Computed values

Task: estimate the HSE06 result for NiSn (P63/mmc).
Answer: volume 16.9 Å³ per atom
In the lab, it shows a volume of 18.18 Å³/atom (diffraction).